DFT results

Compound & Space group & System & Functional & Remark & Result & measured \\
\hline
AgAl₃ & Pm-3m, no. 221 & - & EAM (force field) & without LO-TO splitting & top optical phonon 273 cm-1 & - \\
ordered MnS₀.₅Se₀.₅ & R-3m, no. 166 & alternating spin-up and spin-down (0001) planes & GGA-PBE & - & largest spin moment on one atom 4.072 μB; energy relative to the ferromagnetic start -136.2 meV per Mn atom & - \\
α-Li₃N & - & -0.5% equibiaxial strain in (0001) & AM05 & without LO-TO splitting & top optical phonon 685 cm-1 & - \\
MoCo₂Al & P4/mmm, no. 123 & - & SevenNet-0 (machine-learned potential) & - & bulk modulus 139 GPa & - \\
Zr3SiO8 & P-43m & - & SevenNet-l3i5 (machine-learned potential) & - & energy of formation -3.17 eV/atom & - \\
Sn₃ZnO₄ & - & 2D sheet, +4.5% in-plane biaxial strain & GGA-PBEsol & - & hole mass (harmonic mean over directions) 3.032 m_e; mean in-plane stress, positive in tension 2.962 N/m & - \\
CoCu & P-6m2, no. 187 & - & MACE-MPA-0 (machine-learned potential) & - & lowest optical phonon at the zone centre (negative if imaginary) 109.6 cm⁻¹ & - \\
ordered Mo₀.₅W₀.₅S₂ & P-6m2, no. 187 & -0.8% equibiaxial strain in (0001) & rev-vdW-DF2 & - & mean electron mass 0.55 m_e & - \\
Si₂GeO₆ & C222, no. 21 & -2% equibiaxial strain in (010) & GGA-PBEsol & doubtful & hole mass (harmonic mean over directions) 2.945 m_e & - \\
CrMoO6 & P21/m & -2.25% biaxial strain in the (001) plane & rev-vdW-DF2 & - & calculated smallest direct gap 1.584 eV & - \\
TiSe2 & - & sheet & revPBE & - & work function 5.26 eV & - \\
Sr₂Sc₂CoO₆ & Cmce, no. 64 & - & PBE+U & - & volume 14.7 Å³/atom & - \\
Li₃Fe₃SbO₈ & C2/m, no. 12 & - & PBE+U & - & net moment 0.27 μB/atom & - \\
RbTe₂O₆ & Fd-3m, no. 227 & - & r²SCAN & - & volume 15.6 Å³/atom & - \\
ZrCl & - & sheet, +0.8% biaxial strain in its plane & DFT-LDA & - & work function 4.04 eV & - \\
Ga₃PSb₂ & Imm2, no. 44 & - & DFT-LDA & - & shear modulus (Hill average) 40.04 GPa; Young's modulus (Hill average) 99.58 GPa; Poisson's ratio (Hill average) 0.244; Vickers hardness (empirical estimate) 6.046 GPa; longitudinal speed of sound in a polycrystal 4.679 km/s & - \\
Pb₂ZrRuO₆ & R3m, no. 160 & fixed Pb₂ZrSnO₆ cell & GGA-PBE & - & mean distance to the nearest neighbour 2.148 Å; mean distance from the Ru site to its 6 nearest neighbours 2.045 Å & - \\
TiSi₂O₆ & C2, no. 5 & - & GGA-PBEsol & - & hole mass (harmonic mean over directions) 2.709 m_e & - \\
MnCrTi₂O₆ & R3, no. 146 & - & MACE-MPA-0 (machine-learned potential) & without LO-TO splitting & top optical phonon 709 cm-1 & - \\
IrCo₃ & R-3m, no. 166 & - & vdW-DF-cx & - & density of states within about 0.2 eV of the Fermi level 1.434 states/eV per atom; mean Fermi velocity 2.820 10⁵ m/s; spin polarisation near the Fermi level -23.22 %; largest spin moment on one atom 1.637 μB & - \\
1T-HfS₂ & - & -1.2% equibiaxial strain in (0001) & PBE+D3(BJ) & - & lowest optical phonon at the zone centre (negative if imaginary) 153.9 cm⁻¹; mean electronic relative permittivity 9.455; long-wavelength refractive index (mean over directions) 3.075 & unstrained HfS2 (P-3m1): electronic permittivity 6.2 (in the basal plane), refractive index 2.49 \\
TaP & P-6m2, no. 187 & fixed MoP cell & GGA-PBE & - & mean distance to the nearest neighbour 2.462 Å; mean distance from the Ta site to its 6 nearest neighbours 2.462 Å & - \\
MnFePdNi & Pmmm, no. 47 & - & GGA-PBEsol & - & net moment 1.86 μB/atom & - \\
Al2O3 & C2/m & at 7.5 GPa & PET-OMAD-S (machine-learned potential) & - & volume 9.1 Å³/atom & Al2O3 (C2/m) at ambient pressure: volume 9.37 Å³/atom (diffraction) \\
WTaS₃Se & P3m1, no. 156 & fixed WReS₃Se cell & PBE+D3(BJ) & - & mean distance to the nearest neighbour 2.436 Å; mean distance from the Ta site to its 6 nearest neighbours 2.491 Å & - \\
ordered W₀.₇₅Mo₀.₂₅S₀.₅Se₁.₅ & Pm, no. 6 & +3% strain along [010], no Poisson relaxation & HSE06@PBE & - & calculated smallest direct gap 1.748 eV & - \\
Zr2Nb3C2N3 & R3m & -2% biaxial strain in the (11-20) plane & GGA-PBEsol & - & density of states within about 0.2 eV of the Fermi level 0.330 states/eV per atom; energy relative to the unstrained cell 17.55 meV/atom; mean in-plane stress, positive in tension -12.73 GPa & - \\
tetragonal WO₃ & P4/ncc, no. 130 & P = 2 GPa & vdW-DF-C09 & - & volume 13.0 Å³/atom & WO3 (P4/ncc) at ambient pressure: volume 13.74 Å³/atom (diffraction) \\
ordered W₀.₂₅Mo₀.₇₅S₂ & Cm, no. 8 & under uniaxial strain of -1% in the [010] direction & vdW-DF-cx & - & calculated band gap 0.83 eV & - \\
TiTaSiGe & Pmmm, no. 47 & under uniaxial strain of +1% in the [100] direction & GGA-PBE & - & lattice constant a 3.651 Å; lattice constant b 4.658 Å; lattice constant c 7.530 Å; density 8.545 g/cm³; mean distance to the nearest neighbour 2.608 Å; shortest distance from Ge to its first shell of neighbours 2.591 Å & - \\
FeRu & P4/mmm, no. 123 & - & MACE-MPA-0 (machine-learned potential) & - & volume 12.6 Å³/atom & - \\
Ta₂WNbSe₈ & P3m1, no. 156 & - & PBE+D3(BJ) & - & energy of formation -0.75 eV/atom & - \\